Simulation summary

Formula	Symmetry	System	Method	Remark	Result	measured
LiZrPtIn	F-43m	-	PET-OMat-S (machine-learned potential)	-	VRH shear modulus G 62.96 GPa; Young's modulus E in the Hill approximation 160.7 GPa; second-order elastic constant C11 170.7 GPa; second-order elastic constant C12 94.12 GPa; second-order elastic constant C44 87.83 GPa; ν_VRH 0.276	-
Ta3Pd2	I4/mmm	+2% biaxial strain in the (001) plane	DFT-LDA	-	near-Fermi-level density of states (DOS, window half-width ≈ 0.2 eV) 0.722 states/eV per atom; average in-plane normal stress (+ tensile, − compressive) 6.138 GPa	-
B₂ScW	Amm2	-	DFT (PBEsol)	-	ν_VRH 0.182; isotropic aggregate VP 7.089 km/s; polycrystalline transverse sound velocity 4.422 km/s; Debye temperature (elastic) 649.8 K	-
beta-gallium monoselenide	-	at 0.5 GPa	DSH	-	computed electronic band gap 2.05 eV	GaSe (P63/mmc) at ambient pressure: band gap = 2.0 eV
BiNbZr	I4/mmm	-	PET-OMat-S (machine-learned potential)	-	enthalpy of formation -0.17 eV atom⁻¹	-
Cs2AuBr	Fm-3m	-	vdW-DF-cx	-	me* 0.34 m0	-
NaCdPSe4	I-4	-	MACE-MPA-0 (machine-learned potential)	doubtful: it relaxed to a cell whose proportions differ from the given one's by over 8%; without LO-TO splitting	highest phonon wavenumber at q = 0 (without LO–TO splitting) 360 cm⁻¹	-
Sn₄YZr	F4̄3m	-	r2SCAN meta-GGA	-	near-Fermi-level density of states (DOS, window half-width ≈ 0.2 eV) 1.021 states/eV per atom	-
B₄TaV	P6/mmm	-	DFT (PBEsol)	-	enthalpy of formation -0.76 eV atom⁻¹	-
Ga₄ScTa₂	I4/mmm	-	r2SCAN meta-GGA	-	enthalpy of formation -0.42 eV atom⁻¹	-
MgO₄Ti₂	Fd3̄m	+2% uniaxial strain along [001]	HSEsol	-	near-Fermi-level density of states (DOS, window half-width ≈ 0.4 eV) 0.332 states/eV per atom; E_strained − E_unstrained 1.832 meV per atom; uniaxial stress σ (positive in tension) 2.872 GPa	-
caesium nitrate	Pmmn	-	r2SCAN meta-GGA	-	computed electronic band gap 3.73 eV	-
HNa₂PS₄	Cm	-	r2SCAN meta-GGA	-	avg. distance from Na to its 2 NNs 2.821 Å	-
AlB2-type niobium diboride	-	+0.8% biaxial strain in the (10-10) plane	r2SCAN meta-GGA	-	near-Fermi-level density of states (DOS, window half-width ≈ 0.2 eV) 0.338 states/eV per atom; average vF 8.427 10⁵ m/s; E_strained − E_unstrained 2.310 meV per atom; average in-plane normal stress (+ tensile, − compressive) 4.991 GPa	-
GePd₅RuSi₂	Amm2	-	DFT (PBEsol)	without LO-TO splitting	highest phonon wavenumber at q = 0 (without LO–TO splitting) 389 cm⁻¹	-
CPbSi₈	R3m	-	HSE06 hybrid DFT	-	near-Fermi-level density of states (DOS, window half-width ≈ 0.2 eV) 0.077 states/eV per atom	-
Be₃Fe	P4/mmm	+1.6% uniaxial strain along [110], other dimensions held	rev-vdW-DF2	not the ground state	net magnetization 0.00 μ_B/atom	-
Bi₃PdZr₂	P4̄m2	on the lattice of Zr2PdSb3	HSE06 hybrid DFT	without LO-TO splitting	highest phonon wavenumber at q = 0 (without LO–TO splitting) 196 cm⁻¹	-
FeGaSi	F4̄3m	on the lattice of FeGaGe	HSEsol	-	computed electronic band gap 0.00 eV	-
Cu₂Ti	P4/nmm	-	r²SCAN+rVV10	-	V/N 13.2 Å³/atom	-
Ba₂In₃Mg	Cm	-1.5% biaxial strain in the (001) plane	r2SCAN meta-GGA	-	near-Fermi-level density of states (DOS, window half-width ≈ 0.2 eV) 0.477 states/eV per atom; E_strained − E_unstrained 3.362 meV per atom; average in-plane normal stress (+ tensile, − compressive) -1.136 GPa	-
La2CaTiO6	R-3	on the lattice of La2PbTiO6	HSE12s	-	computed lowest direct bandgap 5.104 eV	-
C₅Ge₂Sn	R3m	-	SevenNet-l3i5 (machine-learned potential)	-	enthalpy of formation 1.01 eV atom⁻¹	-
tetragonal perovskite strontium zirconium trioxide	-	-	r²SCAN+D3(BJ)-ATM	-	low-frequency dielectric constant 42.2	SrZrO3 (orthorhombic perovskite, Pnma): static permittivity = 32 (300 K, parallel-plate capacitance)
elemental nitrogen	C2/c	-1% uniaxial strain along [001]	PET-OMAD-S+D3(BJ) (machine-learned potential)	doubtful: it relaxed to a cell whose proportions differ from the given one's by over 8%	V/N 23.0 Å³/atom	-
Al₂PoS₄	I4/m	-	rVV10+SOC	-	incompressibility 24 GPa	-
Ag₂AlSr₂	Immm	-	optB86b-vdW	-	near-Fermi-level density of states (DOS, window half-width ≈ 0.2 eV) 0.564 states/eV per atom	-
MgPtIn	F-43m	-	HSE06 hybrid DFT	-	computed electronic band gap 0.00 eV	-
AsSbSnZn	Cc	-	PET-MAD-S 1.6 (machine-learned potential)	-	incompressibility 51 GPa	-
Ca6MgCd3In2	I4mm	on the lattice of Ca6MgCd3Al2	DFT-LDA	-	computed electronic band gap 0.00 eV	-
Br₄NbOTl	C2	-	r²SCAN+rVV10	-	V/N 27.0 Å³/atom	-
Al₄AsGa₃P₆	R3m	-	BEEF-vdW	-	reciprocal of the direction-averaged inverse hole effective mass 0.285 m0	-